SevenNet-l3i5+D3(BJ) (machine-learned potential) run on La3BiSe3 (space group C2/m, No. 12) finished: incompressibility = 32 GPa
DFT (r2SCAN) run on Zr2W3Al (space group R-3m, No. 166) finished: cell volume per atom = 18.1 Å3/atom
DFT (r2SCAN) run on Ga2Al3P2Bi3 (space group R3m) finished: cell volume per atom = 27.0 Å3/atom
DFT (r2SCAN) run on Ta2NbN3 (space group Ima2, No. 46) finished: formation energy = -1.35 eV per atom
PET-OMAD-S (machine-learned potential) run on BaS2 (space group I4/mcm, No. 140), (001) plane strained biaxially by +0.5% finished: cell volume per atom = 26.8 Å3/atom; vs expt.: unstrained BaS2 (C2/c): volume = 29.04 Å³/atom (diffraction)
hybrid DFT (HSE06) run on TiWSi2O8 (space group Imm2, No. 44) finished: magnetic moment = 0.00 μB/atom
DFT (r2SCAN) run on LuPtP (space group P-6m2) finished: ρ = 12.22 g/cm^3, ⟨dNN⟩ = 2.573 angstrom, lattice constant a = 4.070 angstrom, lattice constant c = 3.798 angstrom, average nearest-neighbor distance at the 12-coordinate Lu site = 3.021 angstrom
PET-OMAD-S (machine-learned potential) run on Ba4Hg2BiAsSb2 (space group Pm, No. 6) finished: formation energy = -0.81 eV per atom
DFT (r2SCAN) run on ordered SrS0.5Te0.5 (space group R3m, No. 160) (remark: without LO-TO splitting) finished: maximum zone-center phonon frequency (no LO-TO splitting) = 202 cm-1
DFT (PBEsol) run on B2Al2NP3 (space group C2, No. 5) finished: cell volume per atom = 13.2 Å3/atom
DFT (PBEsol) run on YAuO2 (space group R-3m, No. 166) finished: static k value = 12.1
hybrid DFT (HSE06) run on alpha-MnSe (space group Fm-3m, No. 225) (remark: not the ground state; without LO-TO splitting) finished: maximum zone-center phonon frequency (no LO-TO splitting) = 127 cm-1
hybrid DFT (HSE06) run on Ir3Ge (space group I4/mcm, No. 140) finished: C33 = 538.9 GPa, C44 = 127.5 GPa, maximum zone-centre phonon frequency ω_max of the modelled cell = 294.9 cm-1, Poisson's ratio (Hill) = 0.313, polycrystalline longitudinal elastic wave velocity vl = 5.142 km/s, shear sound speed (polycrystalline) = 2.682 km/s
SCAN+rVV10 run on TaNbRu3 (space group Cmcm, No. 63) finished: DOS within ~0.4 eV of EF = 0.601 states/eV per atom, mixing energy relative to Ta2Ru3 and Nb2Ru3 in the I4/mmm structure = -0.411 meV atom⁻¹
PET-OMAD-S (machine-learned potential) run on Hf2Mo2C3N (space group Pmmm, No. 47) finished: incompressibility = 267 GPa
PET-OMat-S (machine-learned potential) run on Au2In (space group Cmc2_1, No. 36) (remark: doubtful: it relaxed to a cell whose proportions differ from the given one's by over 8%) finished: Hill-averaged shear modulus GH = 14.69 GPa, Hill Young's modulus EH = 41.65 GPa, Poisson's ratio (Hill) = 0.417, polycrystalline longitudinal elastic wave velocity vl = 2.768 km/s, shear sound speed (polycrystalline) = 1.043 km/s, elastic Debye temperature θD = 128.0 K
HSE12s run on Ge7Si9 (space group P3m1) finished: computed E_gap = 0.82 eV
DFT (PBEsol) run on ordered KNa0.5Li0.5S0.5Se0.5 (space group Pmm2, No. 25), (100) plane strained biaxially by +0.5% finished: total energy per atom referenced to zero strain = 0.199 meV atom⁻¹, average in-plane stress (σxx + σyy)/2 (tensile > 0) = 0.256 GPa
r2SCAN+D3(BJ) run on InGaSSe2 (space group R3m, No. 160) finished: electron effective mass = 0.15 m_0
DFT (r2SCAN) run on Be2Cd3SSe4 (space group Imm2, No. 44) finished: wavenumber of the lowest-lying optical phonon at the Brillouin zone centre (negative if imaginary) = 41.05 cm-1, average electronic part of the relative permittivity = 6.000, static refractive index n(0) averaged over directions = 2.450
MACE-MPA-0 (machine-learned potential) run on Ba3Sc2ZrSO8 (space group C2/m, No. 12) finished: cell volume per atom = 16.0 Å3/atom
DFT (PBEsol) run on TaNiPtZn (space group F222, No. 22) finished: DOS within ~0.4 eV of EF = 0.733 states/eV per atom, maximum zone-centre phonon frequency ω_max of the modelled cell = 231.1 cm-1
HISS run on cubic BaNbO3 finished: computed E_gap = 0.00 eV
hybrid DFT (HSE06) run on MgSc2SiO6 (space group R-3, No. 148) (remark: doubtful: it includes the strain energy of another functional's geometry) finished: formation energy = -3.19 eV per atom
evGW0@PBEsol run on ordered Ge0.5Si0.5C (space group P-4m2, No. 115), at a pressure of 2 GPa finished: computed E_gap = 2.31 eV
DFT (PBEsol) run on ordered Ga0.75Al0.25N (space group R3m, No. 160), uniaxial strain ∥ [11-20]: +1.6% finished: total energy per atom referenced to zero strain = 2.469 meV atom⁻¹, uniaxial stress (tension positive) = 4.402 GPa
HISS run on Zr2ZnAl3 (space group R-3m, No. 166) finished: wavenumber of the lowest-lying optical phonon at the Brillouin zone centre (negative if imaginary) = 133.6 cm-1
DFT (LDA) run on TiNbCoAl5 (space group P4/mmm, No. 123) finished: DOS within ~0.2 eV of EF = 0.692 states/eV per atom
optB88-vdW run on CaZn4Se5 (space group I-4m2) finished: computed E_gap = 1.20 eV
DFT (PBEsol) run on HfTaSi (space group Fmmm) (remark: without LO-TO splitting) finished: maximum zone-center phonon frequency (no LO-TO splitting) = 399 cm-1
MACE-MPA-0 (machine-learned potential) run on Ti2MoAl5 (space group Pmmm, No. 47) finished: Hill-averaged shear modulus GH = 61.07 GPa, Hill Young's modulus EH = 159.7 GPa, Poisson's ratio (Hill) = 0.307, polycrystalline longitudinal elastic wave velocity vl = 7.099 km/s, shear sound speed (polycrystalline) = 3.745 km/s, elastic Debye temperature θD = 499.2 K
DFT (r2SCAN) run on Ti3MoCN (space group Imm2, No. 44) finished: λ = 0.393, electronic mean free path ℓ at 300 K = 4.336 nm